Calculated properties

Task: estimate the GGA-PBEsol result for TaW2N3 (space group R32).
Answer: near-Fermi-level density of states (DOS, window half-width ≈ 0.2 eV) 0.441 states/eV per atom

Q: What does r²SCAN give for Ag2NiSn (space group F-43m)?
A: The near-Fermi-level density of states (DOS, window half-width ≈ 0.2 eV) is 0.405 states/eV per atom and the ⟨vF⟩ is 8.340 10⁵ m/s.

Q: What does GGA-PBE give for InGaAsSb (space group P3m1) (biaxial ε∥ = -1%, (0001) plane)?
A: The unit cell dimension a is 4.327 Å, the length of lattice vector c is 7.298 Å, the crystallographic density Dx is 5.349 g/cm^3, the ⟨dNN⟩ is 2.644 Å, the shortest bond length from Sb to its first coordination sphere is 2.696 Å and the longest Sb bond length in the first coordination shell is 2.770 Å.

Task: estimate the GGA-PBE result for Ga2AlBAs4 (space group Pm) (under 1.5 GPa).
Answer: longest B bond length in the first coordination shell 2.234 Å and volumetric change -1.931 %

Task: estimate the rVV10 result for Sc2InN3 (space group Immm) (remark: doubtful: it includes the strain energy of another functional's geometry).
Answer: formation energy from the elements -1.24 eV atom⁻¹

Q: What does GGA-PBEsol give for Zn4SnSe5 (space group R-3m)?
A: The formation energy from the elements is -0.40 eV atom⁻¹.

Task: estimate the GGA-PBE result for magnesium metasilicate (space group C2/m) (biaxial ε∥ = +3%, (001) plane).
Answer: electron band mass 0.43 mₑ

Q: What does GLLB-SC give for Ga4SbP3As2 (space group Cm) (under biaxial strain of +2% in the (001) plane, other dimensions fixed)?
A: The calculated energy band gap is 0.63 eV.

Task: estimate the MACE-MPA-0 (machine-learned potential) result for silver antimony sulfide (space group R-3m).
Answer: minimum optical phonon frequency ω_min at the Γ point (imaginary modes negative) 38.39 cm^-1

Task: estimate the GGA-PBEsol result for zinc metastannate (space group C2/m).
Answer: unit cell dimension a 11.11 Å, b-axis lattice constant 3.209 Å, length of lattice vector c 8.181 Å, crystallographic density Dx 5.745 g/cm^3, ⟨dNN⟩ 1.977 Å and interaxial angle β in the conventional cell 113.0 °

Q: What does MACE-MPA-0 (machine-learned potential) give for SnReS3Te (space group P3m1) (remark: doubtful: it includes the strain energy of another functional's geometry)?
A: The formation energy from the elements is -0.10 eV atom⁻¹.

Task: estimate the r²SCAN result for wurtzite lithium fluoride.
Answer: calculated Eg (direct) 8.724 eV
Measurements on LiF (Fm-3m) find a band gap of 13.7 eV (single crystal, direct).

Q: What does MACE-MPA-0 (machine-learned potential) give for Ti4CN3 (space group Pmmm) (biaxial ε∥ = +3%, (001) plane)?
A: The ΔE vs. the undeformed cell is 30.61 meV/atom and the mean biaxial stress (tension positive) is 16.02 GPa.

Task: estimate the HSE06 result for 2H-CuInO2 (space group P63/mmc) (+1.6% biaxial strain in the (11-20) plane).
Answer: calculated energy band gap 1.37 eV

Task: estimate the GGA-PBE result for ZnSiO3 (space group R32) (+3.6% uniaxial strain along [0001], other dimensions held).
Answer: ΔE vs. the undeformed cell 13.88 meV/atom and σ (uniaxial, tension positive) 13.69 GPa

Q: What does GGA-PBE give for ferrite (iron)?
A: The near-Fermi-level density of states (DOS, window half-width ≈ 0.2 eV) is 0.957 states/eV per atom, the ⟨vF⟩ is 3.896 10⁵ m/s, the spin polarization around the Fermi energy is 46.26 %, the Hill-averaged shear modulus GH is 82.30 GPa, the Young's modulus (Voigt–Reuss–Hill average) is 215.5 GPa and the elastic constant C11 is 272.3 GPa.
Measurements on it find a shear modulus of 81.6 GPa (293 K, soft), a Young's modulus of 200 GPa (α) and a C11 of 237 GPa (α, bcc, single crystal, 298 K).

Q: What does PET-OMat-S (machine-learned potential) give for YCr5Fe7 (space group Imm2) (+1% biaxial strain in the (001) plane)?
A: The average volume per atom is 12.6 Å3/atom.

Q: What does GGA-PBEsol give for TlCuO (space group P4322)?
A: The formation energy from the elements is -0.44 eV atom⁻¹.

Q: What does Buckingham (force field) give for fluorite titanium dioxide (under 6 GPa)?
A: The average volume per atom is 9.1 Å3/atom.
In the lab, TiO2 (P42/mnm) at ambient pressure shows a volume of 10.40 Å³/atom (diffraction).

Q: What does SCAN give for fluorite-type Al2Cu (space group Fm-3m) (initialized in the I4/mmm phase) (remark: doubtful: it includes the strain energy of another functional's geometry)?
A: The formation energy from the elements is -0.26 eV atom⁻¹.
As measured, Al2Cu (I4/mcm) has a formation enthalpy of -9.75 kcal/mol (298 K).

Task: estimate the GGA-PBE result for MgCd3Te4 (space group P3m1) (+1% uniaxial strain along [11-20]).
Answer: strain averaged over the two transverse directions -0.328 %

Q: What does GFN1-xTB (tight binding) give for AlB3N4 (space group Imm2) (under 1 GPa)?
A: The electron band mass is 1.01 mₑ.

Q: What does PET-OMAD-S (machine-learned potential) give for In7As3Sb4 (space group Cm)?
A: The minimum optical phonon frequency ω_min at the Γ point (imaginary modes negative) is 33.94 cm^-1.

Q: What does GGA-PBEsol give for YSc2AlN4 (space group C2) (biaxial ε∥ = -1.5%, (100) plane)?
A: The longest Sc bond length in the first coordination shell is 2.297 Å and the (100) out-of-plane strain is 0.706 %.

Task: estimate the PET-OMat-S (machine-learned potential) result for LuScAlN3 (space group I4mm).
Answer: minimum optical phonon frequency ω_min at the Γ point (imaginary modes negative) -186.2 cm^-1

Q: What does GGA-PBE give for MgGePBi (space group R3m) (-1.6% axial strain in the [1-100] direction)?
A: The average volume per atom is 26.0 Å3/atom.

Task: estimate the r²SCAN result for a 2D slab of Hf2S3Se.
Answer: electron affinity 5.12 eV

Task: estimate the optB86b-vdW result for PZT 50/50 (space group Pmm2) (remark: doubtful).
Answer: harmonic average of the effective mass of holes over crystal directions 0.529 mₑ

Task: estimate the r²SCAN result for KPb2PCl2 (space group P-6m2) (remark: without LO-TO splitting).
Answer: highest-frequency Γ mode without LO–TO splitting 247 cm^-1

Q: What does GFN1-xTB (tight binding) give for SnGe7Si2 (space group R3m) (+0.75% biaxial strain in the (0001) plane)?
A: The average volume per atom is 24.8 Å3/atom.

Task: estimate the r²SCAN result for Ti3V2N5 (space group Immm).
Answer: unit cell dimension a 2.958 Å, b-axis lattice constant 4.188 Å, length of lattice vector c 14.82 Å, crystallographic density Dx 5.708 g/cm^3, ⟨dNN⟩ 2.083 Å and shortest bond length from V to its first coordination sphere 2.084 Å

Q: What does GGA-PBE give for HoFe4Si2 (space group Pmn21)?
A: The average volume per atom is 13.4 Å3/atom.